* orthorhombic CrB: LDA average DOS within approximately ±0.4 eV of the Fermi level 0.707 states/eV per atom
* Ge2SSe [P21/m], sheet, 2 layers: LDA E_vac − E_VBM 4.55 eV [lab value: Ge2SSe (alloy, Pnma): ionisation energy 5.6 eV (XPS)]
* Au2Ag [P-3m1], (0001)-oriented surface, 7.0 Å thick film: PBEsol+D3(BJ) (remark: doubtful) electron work function 5.11 eV
* Cs3SbAsI9 [P3m1]: HSE06@PBE calculated energy gap 1.98 eV